DFT results

Mn4Sc3Ge4 (Immm) | r²SCAN | K0: 92 GPa
Bi2Ag4O5 (Pnna) | r²SCAN | K0: 42 GPa
Al2Mn3Ge (Pmmm) | r²SCAN | ΔHf: -0.25 eV atom⁻¹
B20 RuGe (P213), share: 10 | HSE06 with 10% exact exchange | energy gap Eg from HSE06 with a mixing parameter of 10%: 0.29 eV; vs measured: band gap 0.15 eV (B20 cubic, ceramic, electrical resistivity)
Sn2Fe2Sr2N (C2/m) | r²SCAN+DMFT at 600 K with a fixed double counting | minimum of the magnetic-ion character at the VBM and at the CBM (DMFT, 0 if gapless or if the gap is set by a wide band): 0.00 % | average long-lived magnetic moment of the Fe atoms from DMFT: 1.01 Bohr magnetons
(001)-oriented TaMgN2 surface (I4_1/amd) | r²SCAN | work function Φ: 2.63 eV
Cs2V3O8 (P4bm) | r²SCAN+U | modulus of rigidity: 22 GPa | elastic modulus: 55 GPa
AlCuTeS (Cc) | r²SCAN | modulus of rigidity: 32 GPa | elastic modulus: 84 GPa
V8Co (R-3), (5-4-13) surface | r²SCAN | surface formation energy: 2.80 J m⁻²
Sn2CuBa (Cmcm) | r²SCAN | volume: 27.6 Å³ per atom
dinickel boride (Ni2B) (I4/mcm) | r²SCAN | volume: 8.5 Å³ per atom; vs measured: volume 8.82 Å³/atom (diffraction)
InNa2Cl5 (Cmcm) | r²SCAN+rVV10 | K0: 20 GPa
(110)-oriented TaZrAlO6 surface (P4_2nm) | r²SCAN | surface formation energy: 1.06 J m⁻²
(11-21)-oriented Al3NiY10 surface (P6_3/mmc) | r²SCAN | surface formation energy: 1.18 J m⁻²
(10-1)-oriented β-lithium orthotantalate surface (C2/c) | r²SCAN | surface formation energy: 0.90 J m⁻²
AlAu (Pnma) | the RPA on the bulk modulus (on r²SCAN's orbitals) | bulk modulus in the random-phase approximation: 120 GPa